Simulation summary

Crystal  Symmetry  Functional  Bulk modulus B_0 [GPa]  observed
Ga7Sn8MoF40  P-1  r²SCAN  25  -
Al₅Si  No. 65  r²SCAN  92  -
K4NiO4  P42/nmc  r²SCAN  43  -
Cu₂BeSiSe₄  No. 121  r²SCAN  76  -
Hf₅BN₄  No. 87  GGA-PBEsol  259  -
Sb2O3  Fd-3m  r²SCAN  17  bulk modulus = 20 GPa (powder, X-ray diffraction in a diamond anvil cell)
Ba₂Sr₆Ag  No. 225  r²SCAN+rVV10  13  -
La₄MgMo₂O₁₂  No. 2  r²SCAN+U  145  -
MnAl₂Si  No. 136  r²SCAN  131  -
ordered Sn₀.₇₅Si₀.₂₅  No. 115  r²SCAN+rVV10  54  -
UHf2N4  Cmcm  r²SCAN  229  -
MnTiSe₄  No. 10  r²SCAN+U+rVV10  36  -
SrAuO₂  No. 12  r²SCAN  92  -
ordered In₀.₂₅Ga₀.₇₅N  No. 31  r²SCAN+rVV10  184  -
NdCu₂Ge₂  No. 139  r²SCAN  107  -
Li₇Mn₁₆O₃₂  No. 1  r²SCAN+U  125  -
Li₈Au  No. 139  r²SCAN  20  -
Ba₃Ta₅O₁₅  No. 127  r²SCAN  188  -
KPd₂Se₃  No. 164  r²SCAN  26  -
InTeSe  No. 14  r²SCAN+rVV10  21  -
In₃₁CrO₃₂  No. 107  r²SCAN  96  -
Zr₃GeO₈  No. 121  r²SCAN  218  -
Ho₃GeSi₄  No. 190  GGA-PBEsol  93  -
vulcanite (copper monotelluride)  -  LDA  34  -
Y₅Sb₃  No. 193  r²SCAN+rVV10  72  -
KH2PO4  P-1  r²SCAN+rVV10  32  KH2PO4 (tetragonal, I-42d): bulk modulus = 26.7 GPa (single crystal, 293 K, Reuss value from single-crystal elastic constants)
PdGa₁₅Ge₄Sb₈Te₄  No. 8  r²SCAN+rVV10  56  -
LiSrB₃S₆  No. 9  r²SCAN+rVV10  29  -
Zr₁₅OsO₃₂  No. 1  r²SCAN  210  -
Ta₂Mo  No. 139  r²SCAN+rVV10  228  -
rhombohedral alite (tricalcium silicate)  -  r²SCAN  109  -
Ba₈Sr₇Bi₈In₈IrO₄₈  No. 1  GGA-PBEsol  113  -